Computed values

MgCdVO₄ [Cm, No. 8] by DFT-PBEsol -> bulk modulus 126 GPa
LaAgIn3 [I4mm] by DFT-r2SCAN -> out-of-plane (c-axis) ρλ product 70.82 10⁻¹⁶ Ω m²
KNaPH [P3m1, No. 156] by WC (remark: without LO-TO splitting) -> top zone-centre optical mode 2083 cm^-1
Mo2IrNi [Pmm2] by HISS (remark: without LO-TO splitting) -> top zone-centre optical mode 238 cm^-1
Mn4STe3 [R3m] by PET-OMat-S (machine-learned potential) (remark: not the ground state) -> arithmetic mean of the Voigt and Reuss shear moduli 9.50 GPa, Young's modulus E in the Hill approximation 25.57 GPa, elastic stiffness constant C11 40.74 GPa, elastic stiffness constant C12 17.91 GPa, elastic stiffness constant C13 19.95 GPa, elastic stiffness constant C33 54.37 GPa
AlB2-type zirconium diboride by optB86b-vdW -> average DOS within approximately ±0.2 eV of the Fermi level 0.109 states/eV per atom
MgCdZn₂TeSe₃ [Cm, No. 8] by DFT-r2SCAN -> unit cell dimension a 8.375 Å, b-axis length 8.428 Å, lattice parameter c 7.324 Å, ρ 4.943 g cm⁻³, mean distance to the closest neighbouring atom 2.531 Å, β (conventional cell) 124.8 degrees
cubic Laves phase TiCr₂, +3% (001) biaxial strain by DFT (LDA) -> cell volume per atom 13 Å^3/atom; vs measured: unstrained TiCr2 (P63/mmc): volume 14.05 Å³/atom (diffraction)
Ca₃GeO₅ [P-43m, No. 215] by DFT-HSE06 -> elastic stiffness constant C44 45.68 GPa, polycrystalline Poisson's ratio ν (Hill average) 0.359, longitudinal sound velocity vl (polycrystalline) 6.459 km s⁻¹, S-wave velocity of the polycrystalline material 3.029 km s⁻¹, θD from the mean sound velocity 416.8 K
magnesium selenide [R3m, No. 160], +3% [1-100] uniaxial strain by DFT-PBEsol -> lowest optical phonon frequency at Γ (imaginary shown as negative) 46.81 cm^-1, mean clamped-ion dielectric constant 4.773, orientationally averaged refractive index in the long-wavelength limit 2.185; vs measured: unstrained MgSe (phase not stated): refractive index 2.44 (at 589 nm); unstrained MgSe (rock-salt, Fm-3m): electronic permittivity 5.95
Ta₂TiSi₃C₆ [P3m1, No. 156], applied [0001]–[11-20] shear of +3.6% by DFT-HSE06 (remark: doubtful: the cell isn't fully relaxed) -> average DOS within approximately ±0.4 eV of the Fermi level 0.241 states/eV per atom, strain-induced change in total energy 2.516 meV/atom, τ_shear 2.006 GPa
IrRh2Pt [I4/mmm] by DFT (LDA) -> average DOS within approximately ±0.2 eV of the Fermi level 1.190 states/eV per atom, mean Fermi velocity ⟨vF⟩ 4.468 10⁵ m/s